Relaxed structures from a DFT study of Au on Al's site in Y3Al5O12 (Ia-3d)

They can include metastable forms and reference structures, such as a clean host or a free molecule. Learned potentials proposed many of the starting structures, and made any amorphous part.

A periodic cell (Al39AuO96Y24, charge -2), relaxed in r2SCAN:
160
Lattice="0 0 -12.0104 0 12.0104 0 12.0104 0 0" pbc="T T T"
Y 3.008 1.51 -11.957
Y 9 4.515 -12.003
Y 2.999 7.531 -12.006
Al 3.051 10.525 -11.995
Y 9.005 10.529 -12.001
Al 0.02 12.009 -12.007
O 5.45 1.797 -11.712
O 0.583 7.795 -11.663
O 11.385 10.219 -11.656
O 6.596 4.226 -11.644
O 7.853 0.406 -11.506
O 1.784 11.618 -11.455
O 4.215 5.661 -11.425
O 10.21 6.382 -11.42
O 9.632 2.651 -10.805
O 2.314 3.519 -10.808
O 8.403 8.636 -10.799
O 3.614 9.365 -10.784
Y 0.006 2.996 -10.48
Al 5.981 2.992 -10.517
Y 6.032 8.987 -10.525
Al 11.961 8.989 -10.528
O 6.014 11.168 -10.42
O 11.644 0.594 -10.224
O 0.34 5.44 -10.219
O 6.368 6.593 -10.231
O 2.947 1.445 -9.704
Au 4.48 0.17 -9.594
O 8.619 4.801 -9.629
O 2.622 7.211 -9.637
O 9.376 10.788 -9.604
O 7.223 2.433 -9.409
O 4.748 3.611 -9.399
O 10.764 8.381 -9.384
O 1.162 9.547 -9.411
Y 7.443 0.003 -8.962
Al 10.503 0.003 -9.011
Al 8.982 3.006 -9.015
Al 2.904 3.108 -8.993
Al 1.477 6.031 -9.003
Y 4.496 6.01 -9.004
Al 7.489 6.001 -9.005
Y 10.484 6.005 -9.007
Al 2.961 8.983 -8.98
Al 8.999 9.009 -8.999
Y 1.545 11.955 -8.965
O 1.125 2.546 -8.585
O 10.732 3.644 -8.625
O 4.78 8.379 -8.635
O 7.239 9.565 -8.604
O 9.371 1.224 -8.413
O 2.618 4.849 -8.363
O 8.626 7.207 -8.394
O 3.109 10.63 -8.219
O 6.359 5.414 -7.792
O 0.331 6.59 -7.783
O 11.624 11.411 -7.78
O 5.874 0.745 -7.644
Y 5.976 2.921 -7.507
Al 11.924 3.052 -7.468
Y 0.011 9.002 -7.517
Al 5.988 9.009 -7.511
O 3.574 2.655 -7.229
O 8.385 3.367 -7.214
O 2.318 8.497 -7.205
O 9.64 9.357 -7.213
O 1.763 0.404 -6.582
O 10.205 5.633 -6.589
O 4.215 6.358 -6.586
O 7.85 11.607 -6.552
O 11.369 1.802 -6.35
O 6.596 7.787 -6.373
O 5.414 10.229 -6.375
O 0.569 4.232 -6.334
Y 3.014 10.5 -6.068
Al 0.006 0.007 -6.001
Al 6.042 0.015 -5.989
Al 3.01 1.502 -6.015
Y 8.993 1.49 -6.003
Y 3.002 4.494 -5.991
Al 8.989 4.496 -6.002
Al 5.995 5.994 -6.01
Al 11.998 6.005 -5.986
Al 2.993 7.475 -5.975
Y 8.998 7.499 -6.014
Al 9.059 10.489 -5.988
O 5.393 4.204 -5.634
O 11.412 7.785 -5.625
O 0.61 10.221 -5.641
O 6.679 1.797 -5.516
O 4.227 0.382 -5.394
O 7.779 5.631 -5.399
O 1.781 6.346 -5.363
O 10.253 11.635 -5.375
O 2.407 2.635 -4.783
O 9.608 3.383 -4.781
O 3.611 8.632 -4.799
O 8.428 9.357 -4.793
Y 0.006 2.998 -4.487
Al 6.014 3.025 -4.481
Al 0.017 9.007 -4.51
Y 6.005 9.013 -4.528
O 0.383 0.616 -4.206
O 11.637 5.399 -4.198
O 5.632 6.599 -4.22
O 6.386 11.38 -4.217
O 8.673 1.222 -3.593
O 3.372 4.792 -3.597
O 9.383 7.214 -3.618
O 2.644 10.794 -3.588
O 4.79 2.421 -3.359
O 7.231 3.637 -3.357
O 1.229 8.405 -3.373
O 10.813 9.6 -3.376
Al 1.52 0.002 -2.998
Y 4.514 0.005 -3.016
Y 10.532 0.002 -3
Al 3.008 3.003 -2.991
Al 9.019 3.017 -3.001
Y 1.501 6.011 -2.996
Al 4.503 6.009 -3.003
Y 7.507 6.007 -3.01
Al 10.509 6.012 -2.997
Al 3.015 9.016 -3.007
Al 9.019 9.002 -3.014
Al 7.532 12.006 -3.033
O 7.229 8.37 -2.677
O 4.8 9.591 -2.661
O 10.809 2.418 -2.623
O 1.224 3.615 -2.622
O 2.641 1.224 -2.401
O 9.38 4.805 -2.39
O 3.375 7.223 -2.405
O 8.671 10.795 -2.439
O 6.403 0.626 -1.842
O 5.635 5.406 -1.793
O 11.636 6.624 -1.792
O 0.381 11.398 -1.797
Al 0.014 3.012 -1.484
Y 6.012 3.015 -1.503
Y 0.015 9.024 -1.508
Al 6.02 8.977 -1.546
O 8.43 2.663 -1.226
O 3.605 3.384 -1.203
O 9.608 8.64 -1.228
O 2.425 9.383 -1.209
O 4.268 11.622 -0.664
O 10.264 0.382 -0.63
O 1.78 5.675 -0.633
O 7.784 6.384 -0.612
O 6.711 10.191 -0.518
O 0.616 1.796 -0.359
O 11.412 4.232 -0.366
O 5.404 7.793 -0.39
Al 6.097 11.979 -0.095
Al 9.062 1.527 -0.033
Al 2.991 4.544 -0.024
Al 5.997 6.005 -0.006
Al 12.003 6.015 -0.004
Al 9.001 7.516 -0.013

A periodic cell (Al39AuO96Y24, charge -1, atomic moments summing to 0.9 μB), relaxed in r2SCAN:
160
Lattice="0 0 -12.0104 0 12.0104 0 12.0104 0 0" pbc="T T T"
Y 2.958 1.519 -11.999
Y 9.008 4.507 -12.001
Y 9.009 10.517 -11.998
Al 0.009 12.004 -12.008
O 0.597 7.798 -11.651
O 11.393 10.218 -11.651
O 5.399 1.733 -11.596
O 6.586 4.2 -11.647
O 7.837 0.391 -11.487
O 4.217 5.652 -11.415
O 10.216 6.378 -11.414
O 1.783 11.618 -11.445
O 9.631 2.641 -10.799
O 2.325 3.48 -10.807
O 8.41 8.627 -10.793
O 3.62 9.365 -10.8
Al 5.986 3 -10.493
Y 12.005 3.008 -10.482
Y 6.062 8.948 -10.525
Al 11.985 8.999 -10.518
O 5.998 11.145 -10.375
O 11.64 0.596 -10.221
O 0.348 5.432 -10.217
O 6.377 6.577 -10.229
O 2.984 1.417 -9.678
Au 4.457 0.105 -9.574
O 8.629 4.795 -9.627
O 2.629 7.221 -9.629
O 9.378 10.787 -9.604
O 7.227 2.428 -9.396
O 4.752 3.606 -9.382
O 10.781 8.389 -9.38
O 1.185 9.583 -9.392
Al 10.496 0.003 -9.007
Al 8.987 3.006 -9.007
Al 2.914 3.103 -8.983
Al 1.482 6.035 -9.007
Y 4.503 6.006 -9
Al 7.501 5.995 -8.998
Y 10.495 6.007 -9.003
Al 2.992 8.991 -9.019
Al 9.009 9.007 -8.992
Y 1.488 11.983 -8.977
Y 7.471 12.007 -8.942
O 1.132 2.515 -8.595
O 10.743 3.644 -8.624
O 4.796 8.385 -8.647
O 7.251 9.562 -8.595
O 9.373 1.223 -8.403
O 2.618 4.844 -8.373
O 8.637 7.207 -8.393
O 3.239 10.712 -8.338
O 6.365 5.411 -7.788
O 0.35 6.614 -7.783
O 11.621 11.414 -7.779
O 5.853 0.746 -7.669
Y 5.99 2.941 -7.492
Al 11.938 3.05 -7.471
Y 0.004 9.004 -7.509
Al 5.996 9.009 -7.507
O 3.573 2.661 -7.226
O 8.392 3.371 -7.211
O 2.377 8.596 -7.225
O 9.645 9.361 -7.207
O 1.777 0.388 -6.601
O 10.213 5.636 -6.589
O 4.215 6.37 -6.6
O 7.842 11.615 -6.556
O 11.382 1.803 -6.35
O 6.598 7.79 -6.366
O 5.408 10.235 -6.377
O 0.581 4.236 -6.339
Al 0.004 0.007 -5.998
Al 6.038 0.025 -5.994
Al 3.005 1.51 -6.016
Y 8.998 1.498 -5.995
Y 3.004 4.51 -5.99
Al 8.994 4.5 -5.997
Al 5.998 5.998 -6.005
Al 12.003 6.013 -5.988
Al 3.001 7.502 -5.999
Y 9 7.499 -6.006
Y 3.032 10.519 -6.048
Al 9.054 10.493 -5.985
O 5.392 4.211 -5.623
O 11.411 7.792 -5.625
O 0.615 10.224 -5.641
O 6.667 1.801 -5.529
O 4.226 0.389 -5.398
O 7.783 5.634 -5.392
O 1.786 6.376 -5.385
O 10.249 11.638 -5.374
O 2.402 2.636 -4.783
O 9.608 3.383 -4.775
O 3.611 8.647 -4.804
O 8.423 9.361 -4.788
Y 0.001 3.001 -4.486
Al 6.011 3.024 -4.473
Al 0.015 9.011 -4.507
Y 6.01 9.013 -4.521
O 0.382 0.615 -4.212
O 11.645 5.402 -4.2
O 5.631 6.601 -4.217
O 6.38 11.392 -4.213
O 8.664 1.221 -3.589
O 3.366 4.79 -3.597
O 9.385 7.216 -3.614
O 2.644 10.8 -3.607
O 1.226 8.406 -3.372
O 10.81 9.604 -3.372
O 4.789 2.412 -3.349
O 7.221 3.627 -3.336
Al 1.513 0 -3.003
Y 4.507 0.002 -3.016
Y 10.525 0.002 -3.001
Al 3.006 3.003 -2.994
Al 9.016 3.013 -2.994
Y 1.502 6.017 -2.995
Al 4.504 6.003 -3.001
Y 7.51 6.005 -3.006
Al 10.511 6.011 -2.995
Al 3.011 9.014 -3.014
Al 9.017 9.003 -3.006
Al 7.526 12.008 -3.02
O 7.229 8.371 -2.668
O 4.795 9.599 -2.655
O 10.805 2.411 -2.621
O 1.224 3.61 -2.62
O 2.636 1.218 -2.393
O 9.383 4.8 -2.386
O 3.378 7.225 -2.406
O 8.664 10.796 -2.424
O 6.39 0.623 -1.817
O 5.633 5.392 -1.789
O 11.639 6.622 -1.786
O 0.38 11.399 -1.794
Al 0.007 3.012 -1.486
Y 6.011 2.987 -1.486
Y 0.011 9.015 -1.505
Al 6.014 8.974 -1.542
O 8.421 2.651 -1.215
O 3.611 3.374 -1.198
O 9.611 8.638 -1.222
O 2.416 9.38 -1.22
O 10.256 0.373 -0.622
O 1.785 5.665 -0.626
O 7.788 6.369 -0.605
O 4.257 11.628 -0.629
O 6.694 10.185 -0.493
O 0.607 1.793 -0.358
O 11.41 4.229 -0.363
O 5.407 7.78 -0.391
Al 6.095 11.953 -0.083
Al 9.052 1.515 -0.02
Al 2.994 4.535 -0.014
Al 5.998 5.991 -0.007
Al 12.007 6.014 0
Y 3.007 7.52 -0.004
Al 9.005 7.508 -0.011
Al 3.033 10.513 0.001

A periodic cell (Al39AuO96Y24, charge +1, atomic moments summing to 0.9 μB), relaxed in r2SCAN with forces of up to 0.11 eV/Å left:
160
Lattice="0 0 -12.0104 0 12.0104 0 12.0104 0 0" pbc="T T T"
Y 9.03 4.494 -12.008
Y 9.041 10.491 -12.008
O 6.535 4.099 -11.659
O 0.62 7.8 -11.64
O 11.407 10.218 -11.643
O 7.817 0.376 -11.461
O 4.22 5.637 -11.412
O 10.227 6.371 -11.409
O 1.783 11.618 -11.433
O 5.285 1.505 -11.2
O 9.617 2.628 -10.795
O 2.339 3.444 -10.816
O 8.423 8.616 -10.788
O 3.638 9.375 -10.829
Y 11.992 3.018 -10.485
Y 6.095 8.883 -10.521
Al 0.015 9.013 -10.508
Al 5.987 2.982 -10.427
O 5.964 11.106 -10.323
O 11.646 0.6 -10.22
O 0.363 5.427 -10.219
O 6.38 6.543 -10.234
Au 4.485 0.191 -9.685
O 2.996 1.404 -9.631
O 8.629 4.786 -9.633
O 2.643 7.245 -9.63
O 9.39 10.793 -9.613
O 4.753 3.622 -9.353
O 10.813 8.411 -9.372
O 1.234 9.632 -9.376
O 7.233 2.414 -9.341
Al 3.046 9.021 -9.067
Al 10.508 0.008 -9.006
Al 8.999 3.012 -8.999
Al 2.913 3.126 -8.968
Y 4.501 6.027 -9
Al 7.515 5.992 -8.999
Y 10.507 6.013 -9.002
Al 1.49 6.056 -9.017
Al 9.031 8.999 -8.992
Y 1.454 11.992 -8.97
Y 7.541 11.972 -8.968
O 4.821 8.403 -8.665
O 1.145 2.513 -8.605
O 10.753 3.644 -8.627
O 7.275 9.576 -8.595
O 3.439 10.888 -8.522
O 9.38 1.218 -8.395
O 2.619 4.86 -8.382
O 8.646 7.208 -8.397
O 6.372 5.411 -7.784
O 0.37 6.646 -7.788
O 11.621 11.412 -7.775
O 5.755 0.708 -7.732
Y 6.001 3.065 -7.487
Al 11.952 3.058 -7.473
Y 0.004 9.011 -7.498
Al 6.013 9.023 -7.511
O 2.467 8.715 -7.256
O 3.586 2.673 -7.223
O 8.397 3.386 -7.206
O 9.639 9.38 -7.209
O 1.786 0.37 -6.622
O 10.227 5.648 -6.597
O 4.222 6.391 -6.615
O 7.794 11.641 -6.588
O 11.392 1.806 -6.359
O 6.602 7.802 -6.371
O 5.402 10.24 -6.375
O 0.595 4.248 -6.348
Al 12.006 0.01 -5.996
Al 3 1.518 -6.027
Y 9.014 1.513 -6.002
Y 2.99 4.53 -5.99
Al 9.011 4.516 -5.995
Al 0.002 6.027 -5.994
Al 6.004 6.023 -5.999
Al 3.014 7.539 -6.03
Y 9.014 7.514 -6.001
Y 3.023 10.541 -5.98
Al 9.022 10.509 -5.997
Al 6.005 11.992 -5.954
O 6.606 1.783 -5.641
O 5.392 4.232 -5.62
O 11.409 7.804 -5.63
O 0.617 10.23 -5.634
O 4.22 0.391 -5.4
O 7.79 5.644 -5.394
O 1.796 6.413 -5.413
O 10.225 11.65 -5.39
O 2.401 2.635 -4.789
O 9.613 3.38 -4.784
O 3.611 8.655 -4.799
O 8.4 9.384 -4.789
Y 0.009 3.01 -4.492
Al 5.992 3.004 -4.511
Al 0.005 9.017 -4.502
Y 6.007 9.002 -4.509
O 0.373 0.611 -4.22
O 11.657 5.408 -4.205
O 5.632 6.614 -4.217
O 6.364 11.42 -4.184
O 8.632 1.222 -3.602
O 3.369 4.783 -3.595
O 9.388 7.221 -3.614
O 2.643 10.801 -3.616
O 4.791 2.389 -3.372
O 7.212 3.6 -3.375
O 1.22 8.407 -3.374
O 10.798 9.617 -3.371
Al 7.512 0.009 -2.983
Al 3.006 2.999 -3.007
Al 9.025 3.008 -3.008
Y 1.501 6.021 -2.998
Al 4.509 5.998 -3.006
Y 7.517 6.013 -3.015
Al 10.516 6.011 -2.999
Al 3.006 9.001 -3.012
Al 9.012 9.007 -3.008
Al 1.498 12.005 -3.012
Y 4.489 12.004 -2.993
Y 10.512 12.009 -3.005
O 7.226 8.367 -2.662
O 10.801 2.403 -2.629
O 1.232 3.599 -2.61
O 4.792 9.606 -2.635
O 2.626 1.212 -2.394
O 9.379 4.794 -2.402
O 3.384 7.219 -2.408
O 8.643 10.8 -2.4
O 6.368 0.641 -1.754
O 5.643 5.37 -1.799
O 11.643 6.619 -1.783
O 0.373 11.402 -1.795
Y 6.047 3.01 -1.553
Al 12.005 3.014 -1.494
Y 0.005 9.002 -1.505
Al 6.006 8.952 -1.533
O 8.413 2.64 -1.228
O 3.663 3.333 -1.182
O 9.604 8.626 -1.222
O 2.404 9.375 -1.234
O 10.24 0.365 -0.613
O 1.796 5.646 -0.629
O 7.785 6.335 -0.584
O 4.25 11.634 -0.591
O 6.687 10.155 -0.46
O 0.588 1.788 -0.363
O 11.403 4.226 -0.363
O 5.411 7.751 -0.389
Al 6.108 11.875 -0.068
Y 2.859 1.519 -0.047
Al 9.035 1.507 -0.018
Al 3.01 4.517 -0.018
Al 0.005 6.015 0.001
Al 5.991 5.96 -0.012
Y 3.01 7.509 -0.019
Al 9.009 7.488 -0.008
Al 3.01 10.501 -0.024
Al 12.004 11.997 -0.002

A periodic cell (Al39AuO96Y24, charge +3, atomic moments summing to 0.9 μB), relaxed in r2SCAN with forces of up to 0.14 eV/Å left:
160
Lattice="0 0 -12.0104 0 12.0104 0 12.0104 0 0" pbc="T T T"
Y 9.032 4.49 -12.004
Al 0.004 6.006 -12.003
Y 9.031 10.488 -12.005
Al 11.993 11.99 -12.007
O 6.53 4.088 -11.653
O 0.618 7.791 -11.632
O 11.405 10.212 -11.632
O 7.789 0.37 -11.441
O 4.221 5.631 -11.404
O 10.23 6.366 -11.396
O 1.784 11.617 -11.414
O 5.247 1.485 -11.163
O 9.614 2.618 -10.786
O 2.355 3.426 -10.805
O 8.418 8.611 -10.785
O 3.635 9.37 -10.822
Y 11.98 3.01 -10.496
Y 6.085 8.86 -10.53
Al 0.012 9.002 -10.5
Al 5.979 2.972 -10.424
O 5.907 11.12 -10.274
O 11.653 0.598 -10.207
O 0.374 5.408 -10.215
O 6.381 6.542 -10.228
Au 4.44 0.176 -9.656
O 2.989 1.409 -9.595
O 8.635 4.78 -9.62
O 2.642 7.236 -9.628
O 9.383 10.795 -9.615
O 10.807 8.408 -9.365
O 1.239 9.627 -9.371
O 7.229 2.405 -9.338
O 4.752 3.622 -9.345
Al 3.035 8.989 -9.065
Al 10.5 0.006 -9.004
Al 8.997 3.005 -8.995
Al 2.932 3.159 -8.961
Y 4.504 6.026 -8.993
Al 7.516 5.987 -8.992
Y 10.508 6.013 -9.006
Al 1.491 6.053 -9.008
Al 9.028 9.002 -8.996
Y 1.43 11.945 -8.969
Y 7.547 11.989 -8.958
O 4.818 8.405 -8.665
O 1.167 2.507 -8.609
O 10.769 3.633 -8.62
O 7.26 9.596 -8.606
O 3.464 10.875 -8.505
O 9.38 1.216 -8.386
O 2.621 4.864 -8.367
O 8.64 7.214 -8.395
O 6.373 5.407 -7.777
O 0.367 6.645 -7.786
O 11.616 11.4 -7.778
O 5.745 0.714 -7.711
Al 11.961 3.045 -7.461
Y 6.009 3.077 -7.481
Y 0.004 9.002 -7.491
Al 6.002 9.032 -7.508
O 2.468 8.717 -7.256
O 3.584 2.673 -7.222
O 8.4 3.384 -7.203
O 9.626 9.382 -7.211
O 1.786 0.368 -6.645
O 10.226 5.64 -6.6
O 4.22 6.393 -6.614
O 7.783 11.643 -6.586
O 11.399 1.794 -6.357
O 6.604 7.804 -6.379
O 5.389 10.24 -6.368
O 0.599 4.245 -6.347
Al 12.002 0.002 -5.99
Al 2.995 1.515 -6.025
Y 9.014 1.509 -5.989
Y 2.991 4.528 -5.975
Al 9.01 4.511 -5.987
Al 6.002 6.024 -5.994
Al 12.008 6.02 -5.991
Al 3.016 7.544 -6.027
Y 9.005 7.511 -5.997
Y 3.005 10.531 -5.957
Al 9.013 10.512 -5.994
Al 5.996 11.99 -5.943
O 6.601 1.782 -5.643
O 5.387 4.235 -5.614
O 11.398 7.798 -5.626
O 0.611 10.226 -5.631
O 4.207 0.383 -5.394
O 7.789 5.644 -5.389
O 1.792 6.42 -5.411
O 10.223 11.645 -5.389
O 2.39 2.631 -4.79
O 9.612 3.376 -4.776
O 3.614 8.651 -4.789
O 8.4 9.383 -4.783
Y 0.003 3.005 -4.484
Al 5.985 3.001 -4.508
Al -0.001 9.014 -4.498
Y 6.009 8.996 -4.504
O 0.371 0.603 -4.22
O 11.657 5.408 -4.202
O 5.633 6.617 -4.216
O 6.361 11.415 -4.182
O 8.624 1.219 -3.599
O 3.369 4.782 -3.596
O 9.392 7.224 -3.612
O 2.639 10.796 -3.61
O 4.785 2.385 -3.371
O 7.207 3.599 -3.376
O 1.217 8.399 -3.373
O 10.795 9.618 -3.363
Al 7.504 0.007 -2.977
Y 10.505 -0.001 -3
Al 3.005 2.998 -3.015
Al 9.019 3.005 -3
Y 1.502 6.008 -2.987
Al 4.508 6 -3.004
Y 7.517 6.011 -3.01
Al 10.514 6.006 -2.995
Al 3.007 8.997 -3.005
Al 9.009 9.007 -2.999
Al 1.49 11.996 -3.01
Y 4.489 12.007 -2.998
O 7.228 8.365 -2.651
O 10.793 2.394 -2.627
O 1.232 3.594 -2.608
O 4.793 9.606 -2.63
O 2.617 1.208 -2.391
O 9.377 4.791 -2.394
O 3.379 7.216 -2.402
O 8.635 10.798 -2.385
O 5.643 5.366 -1.798
O 11.642 6.615 -1.774
O 0.37 11.401 -1.782
O 6.359 0.64 -1.746
Y 6.044 3.012 -1.557
Al 11.998 3.009 -1.498
Y 0.006 9 -1.499
Al 6.006 8.952 -1.527
O 8.403 2.632 -1.218
O 3.662 3.328 -1.183
O 9.608 8.617 -1.214
O 2.394 9.372 -1.231
O 10.23 0.359 -0.599
O 1.793 5.632 -0.619
O 7.783 6.325 -0.576
O 4.238 11.631 -0.592
O 0.584 1.781 -0.364
O 11.4 4.217 -0.361
O 5.41 7.744 -0.389
O 6.664 10.156 -0.429
Y 2.851 1.506 -0.093
Al 6.088 11.88 -0.075
Al 9.018 1.497 -0.007
Al 3.018 4.509 -0.016
Al 5.989 5.952 -0.011
Y 3.008 7.5 -0.021
Al 9.007 7.478 0
Al 3.004 10.49 -0.018

A periodic cell (Al19AuO48Y12, charge +3, net moment 1 μB), relaxed in HSE06 with forces of up to 0.13 eV/Å left:
80
Lattice="6.0052 6.0052 -6.0052 6.0052 6.0052 6.0052 6.0052 -6.0052 -6.0052" pbc="T T T"
O 11.663 0.627 -10.195
Al 10.512 0.001 -9.009
Al 9.008 2.994 -9.006
O 13.207 2.537 -8.612
O 9.395 1.211 -8.395
Al 11.935 3 -7.424
O 8.431 3.385 -7.218
O 7.749 -0.354 -6.636
O 6.577 -4.21 -6.368
O 11.409 1.742 -6.358
O 12.67 4.177 -6.377
Al 9.006 -1.492 -6.031
Y 9.019 1.5 -6.022
Al 9.007 4.492 -5.991
Y 15.045 4.513 -5.969
Al 12.108 5.902 -6.032
Al 17.991 6.01 -5.992
Al 6.021 -0.052 -5.877
O 6.551 1.757 -5.735
O 10.205 -0.364 -5.42
O 7.797 5.623 -5.378
O 13.811 6.423 -5.439
O 8.35 -2.574 -4.807
O 14.439 2.596 -4.789
O 9.64 3.356 -4.808
Y 5.959 -3.013 -4.533
Y 12.127 2.855 -4.48
Al 5.995 2.962 -4.536
O 11.91 5.145 -4.262
O 6.359 -0.574 -4.15
O 12.391 0.522 -4.231
O 8.629 1.229 -3.62
O 15.396 4.782 -3.601
Au 10.467 6.217 -3.618
O 8.955 7.405 -3.514
O 4.809 2.368 -3.375
O 7.227 3.571 -3.391
O 13.253 8.43 -3.314
Al 9.069 2.963 -3.066
Al 9.007 -2.808 -2.99
Y 4.485 0.019 -2.995
Y 10.516 0.033 -2.989
Al 7.494 0.059 -2.958
Al 3.029 2.986 -3.008
Y 7.429 5.842 -3.015
Y 13.583 5.985 -2.976
O 10.837 2.389 -2.659
O 4.819 -2.387 -2.615
O 13.29 3.564 -2.585
O 9.472 4.892 -2.538
O 8.629 -1.133 -2.36
O 2.635 1.186 -2.379
O 11.547 6.674 -2.053
O 5.629 5.35 -1.801
O 6.346 0.667 -1.716
Y 6.038 3.013 -1.559
Al 12.012 3.031 -1.508
Y 12.03 9.118 -1.496
O 8.483 2.721 -1.262
O 3.68 3.324 -1.176
O 9.592 8.69 -1.226
O 10.235 0.377 -0.603
O 7.785 6.336 -0.64
O 4.238 -0.338 -0.466
O 11.41 4.235 -0.355
Y 2.821 1.535 -0.091
Al 9.016 7.501 -0.052
Al 9.035 1.536 -0.033
Y 9.029 4.522 0.044
Al 5.98 5.953 -0.005
O 6.554 4.086 0.343
O 11.416 10.233 0.395
O 10.239 6.374 0.572
O 5.242 1.505 0.942
O 9.626 2.646 1.212
Al 6.012 3.002 1.6
O 8.674 4.79 2.386
O 4.78 3.661 2.665
Al 7.515 5.97 3.005
O 6.384 5.404 4.235

A periodic cell (Al19AuO48Y12, charge +2, net moment 2 μB), relaxed in HSE06:
80
Lattice="6.0052 6.0052 -6.0052 6.0052 6.0052 6.0052 6.0052 -6.0052 -6.0052" pbc="T T T"
O 11.654 0.605 -10.205
Al 10.507 -0.001 -9.012
Al 9.003 2.994 -9.002
O 13.196 2.443 -8.642
O 9.386 1.205 -8.396
Al 11.97 2.984 -7.506
O 8.405 3.377 -7.221
O 7.799 -0.368 -6.602
O 6.579 -4.205 -6.372
O 11.418 1.75 -6.382
O 12.656 4.173 -6.416
Al 12.092 5.895 -6.077
Al 9.032 -1.5 -6.011
Y 9.02 1.503 -6.019
Al 9.016 4.502 -6.018
Y 15.03 4.509 -5.979
Al 17.997 6.011 -5.996
Al 6.012 -0.021 -5.915
O 6.62 1.79 -5.647
O 13.798 6.407 -5.456
O 10.222 -0.362 -5.396
O 7.796 5.633 -5.403
O 8.366 -2.59 -4.807
O 14.423 2.61 -4.791
O 9.636 3.367 -4.819
Y 5.989 -3.005 -4.495
Y 12.105 2.867 -4.516
Al 6.006 3.004 -4.513
O 6.36 -0.578 -4.16
O 12.386 0.541 -4.233
O 11.901 5.137 -4.248
Au 10.434 6.174 -3.664
O 8.639 1.237 -3.615
O 15.384 4.787 -3.602
O 9.032 7.411 -3.604
O 4.811 2.396 -3.369
O 7.23 3.624 -3.371
O 13.231 8.408 -3.322
Al 9.056 2.989 -3.067
Al 8.94 -2.837 -2.96
Y 4.488 -0.006 -2.99
Y 10.51 0.023 -2.992
Al 7.495 0.065 -2.979
Al 3.029 2.995 -3.011
Y 7.44 5.957 -2.975
Y 13.562 5.986 -2.952
O 10.829 2.403 -2.667
O 4.774 -2.393 -2.635
O 13.28 3.575 -2.59
O 9.482 4.889 -2.531
O 8.622 -1.133 -2.364
O 2.63 1.199 -2.403
O 5.628 5.366 -1.795
O 6.357 0.686 -1.741
O 11.772 6.725 -1.681
Y 6.051 3.024 -1.559
Al 12.002 3.036 -1.506
Y 12.028 9.098 -1.476
O 8.477 2.721 -1.256
O 3.685 3.328 -1.178
O 9.581 8.666 -1.219
O 4.236 -0.36 -0.597
O 10.229 0.373 -0.607
O 7.795 6.307 -0.613
O 11.399 4.236 -0.353
Y 2.834 1.52 -0.123
Al 9.024 1.528 -0.036
Al 5.981 5.956 0
Al 9.006 7.494 -0.03
Y 9.043 4.51 0.062
O 6.527 4.075 0.357
O 11.402 10.235 0.386
O 10.221 6.377 0.612
O 5.236 1.469 0.887
O 9.61 2.629 1.214
Al 5.977 2.969 1.599
O 8.643 4.785 2.379
O 4.758 3.632 2.678
Al 7.507 5.979 2.997
O 6.375 5.415 4.224

A periodic cell (Al19AuO48Y12, charge +1, net moment 1 μB), relaxed in HSE06 with forces of up to 0.31 eV/Å left:
80
Lattice="6.0052 6.0052 -6.0052 6.0052 6.0052 6.0052 6.0052 -6.0052 -6.0052" pbc="T T T"
O 11.647 0.604 -10.217
Al 10.515 0.004 -9.011
O 13.153 2.463 -8.641
O 9.389 1.216 -8.406
Al 11.953 3 -7.511
O 8.404 3.383 -7.224
O 7.804 -0.349 -6.61
O 6.581 -4.202 -6.362
O 11.405 1.77 -6.374
O 12.68 4.175 -6.44
Al 12.114 5.892 -6.06
Al 9.028 -1.488 -6.016
Y 9.02 1.519 -6.02
Al 9.018 4.508 -6.02
Y 15.028 4.517 -5.984
Al 6.013 -0.008 -5.934
O 6.617 1.798 -5.65
O 13.831 6.42 -5.47
O 10.221 -0.352 -5.399
O 7.786 5.625 -5.428
O 8.337 -2.557 -4.818
O 14.434 2.616 -4.785
O 9.641 3.369 -4.827
Y 5.989 -2.999 -4.486
Y 12.116 2.895 -4.508
Al 6.008 3.012 -4.514
O 11.983 5.111 -4.291
O 6.355 -0.559 -4.167
O 12.385 0.547 -4.231
Au 10.492 6.197 -3.699
O 8.646 1.248 -3.611
O 15.393 4.784 -3.59
O 9.013 7.406 -3.641
O 4.814 2.399 -3.365
O 7.224 3.627 -3.373
O 13.238 8.423 -3.333
Al 9.07 3.033 -3.066
Al 8.918 -2.884 -2.974
Y 4.489 -0.001 -2.975
Y 10.508 0.022 -3
Al 7.503 0.063 -2.984
Al 3.032 2.99 -2.992
Y 7.477 6.006 -2.976
Y 13.554 5.977 -2.962
O 10.839 2.41 -2.664
O 4.751 -2.37 -2.633
O 13.299 3.563 -2.564
O 9.452 4.906 -2.543
O 8.631 -1.142 -2.381
O 2.638 1.196 -2.391
O 5.63 5.383 -1.787
O 6.368 0.685 -1.743
O 11.775 6.729 -1.716
Y 6.06 3.031 -1.558
Al 12.012 3.035 -1.498
Y 12.02 9.082 -1.486
O 8.482 2.728 -1.259
O 3.696 3.327 -1.161
O 9.579 8.676 -1.22
O 4.248 -0.362 -0.587
O 10.239 0.378 -0.621
O 7.794 6.327 -0.592
O 11.408 4.245 -0.354
Al 12.001 0.008 0.004
Y 2.849 1.527 -0.047
Al 9.044 1.541 -0.044
Y 9.057 4.525 0.028
Al 5.986 5.972 -0.004
Al 9.011 7.507 -0.03
O 6.536 4.094 0.35
O 11.395 10.233 0.376
O 10.228 6.389 0.604
O 5.281 1.492 0.843
O 9.62 2.65 1.202
Al 5.986 2.981 1.586
O 8.643 4.8 2.368
O 4.759 3.629 2.665
Al 8.999 3.008 2.999
Al 7.509 5.989 2.999
O 6.369 5.41 4.213
